DFT results

Experiment gives unstrained ZnSe (F-43m) a band gap of 2.69 eV (bulk, UV-Vis absorption). ZnSe (R3m) (on the lattice of ZnS) was studied in HSE06 hybrid DFT, where its computed smallest direct gap equals 3.203 eV.

Within DFT-LDA, Al$_3$GaN$_3$P (Cm) (+3% biaxial strain in the (010) plane, other dimensions held) is found to have a density of states within about 0.2 eV of the Fermi level of 0.072 states/eV per atom, an energy relative to the unstrained cell of 22.65 meV/atom and a mean in-plane stress, positive in tension of 8.851 GPa.

gamma-titanium monoaluminide (P4/mmm) was studied in EAM (force field), where its volume equals 17 Å³ per atom.

Within DFT (PBEsol), SrMg2PAs (P3m1) is found to have a mean electron effective mass of 0.37 electron masses.

ScBaSe$_2$F (P4/mmm) was studied in r2SCAN meta-GGA (remark: doubtful), where its lattice thermal conductivity along the c axis at 300 K equals 7.652 W/(m K).

Within HSEsol, rhodium copper telluride (RhCuTe$_4$) (P2/m) (-0.8% uniaxial strain along [100]) is found to have a volume of 24 Å³ per atom.

Within DFT (PBEsol), MoN (molybdenum mononitride) (P6$_3$/mmc) (+2.4% biaxial strain in the (11-20) plane) is found to have a lowest optical phonon at the zone centre (negative if imaginary) of 96.90 cm⁻¹.

Ni$_6$InSn intermetallic (P-6m2) was studied in HSE06 hybrid DFT, where its volume equals 13 Å³ per atom.

BiY$_2$SbTe$_6$ (Pm) was studied in SevenNet-0 (machine-learned potential) (remark: without LO-TO splitting), where its highest zone-center phonon frequency equals 140 cm⁻¹.

Within r2SCAN meta-GGA, BaLaPt2Zn2 (P-3m1) (remark: without LO-TO splitting) is found to have a highest zone-center phonon frequency of 178 cm⁻¹.

Within r2SCAN meta-GGA, magnesium zinc oxide (MgZn$_5$O$_6$) (P-3m1) (-0.5% uniaxial strain along [0001]) (remark: without LO-TO splitting) is found to have a highest zone-center phonon frequency of 618 cm⁻¹.

Zn$_4$IrCu intermetallic (I4/mmm) was studied in DFT-LDA, where its formation energy equals -0.1 eV per atom.

In experiments on unstrained Cu (Fm-3m), the plasma energy is 8.8 eV (by fitting optical data), the plasma energy is 9.3 eV (bulk) and the plasma energy is 8.4 eV (300 K, infrared Drude fit). Within DFT (PBEsol), Cu (copper) (-2% uniaxial strain along [001]) is found to have a density of states within about 0.2 eV of the Fermi level of 0.298 states/eV per atom, a mean Fermi velocity of 10.87 10⁵ m/s, a Drude plasma energy (mean over directions) of 9.097 eV, a Drude plasma energy (in the basal plane) of 9.106 eV, a Drude plasma energy (along c) of 9.079 eV and a resistivity times mean free path, ρλ (mean over directions) of 6.496 10⁻¹⁶ Ω m².

copper gallium germanide (CuGaGe) (F-43m) was studied in PET-OMat-S (machine-learned potential), where its lowest optical phonon at the zone centre (negative if imaginary) equals 135.7 cm⁻¹.

Lu$_4$Te$_3$SeS$_3$ (C2) was studied in DFT (PBEsol), where its lowest optical phonon at the zone centre (negative if imaginary) equals -31.80 cm⁻¹.

Co$_3$PdMn$_4$ intermetallic (Im-3m) was studied in PET-OMat-S (machine-learned potential), where its formation energy equals 0.0 eV per atom.

Within r2SCAN meta-GGA, TiTaWCu intermetallic (F-43m) is found to have a volume of 16 Å³ per atom.

Within r2SCAN+D4, Ca3BAsO3 (P63/mmc) is found to have a mean electronic relative permittivity of 4.746, a long-wavelength refractive index (mean over directions) of 2.179 and a birefringence (extraordinary less ordinary index) of -0.124.

potassium thorium gold telluride (K$_2$ThAu$_2$Te$_4$) (C2/m) was studied in PET-MAD-S 1.6 (machine-learned potential) (remark: doubtful: the cell is unstable against strain in DFT), where its shear modulus (Hill average) equals 7.50 GPa, its Young's modulus (Hill average) equals 19.81 GPa, its Poisson's ratio (Hill average) equals 0.320, its longitudinal speed of sound in a polycrystal equals 2.115 km/s, its transverse speed of sound in a polycrystal equals 1.089 km/s and its elastic Debye temperature equals 110.5 K.

ordered Al$_{0.2}$Ga$_{0.8}$P$_{0.8}$Sb$_{0.2}$ (R3m) was studied in HSE06 hybrid DFT, where its computed band gap equals 0.6 eV.

When unstrained ZnS (2H, P63mc) is measured, the band gap is 3.91 eV (2 K, gap at Gamma). wurtzite zinc(II) sulfide (-1.6% uniaxial strain along [11-20]) was studied in HSE06 hybrid DFT, where its computed smallest direct gap equals 3.259 eV.

BeCd$_3$S$_3$Te (R3m) was studied in TASK (remark: doubtful), where its hole mass (harmonic mean over directions) equals 0.601 m_e.

Within r2SCAN meta-GGA, ordered YHf$_{1.5}$Ti$_{0.5}$Ir$_2$ (C222) is found to have a formation energy of -0.9 eV per atom.

Measurements on NaNCO (R3m) find a volume of 13.93 Å³/atom (diffraction). Within r2SCAN meta-GGA, NaNCO (R3m) is found to have a volume of 14 Å³ per atom.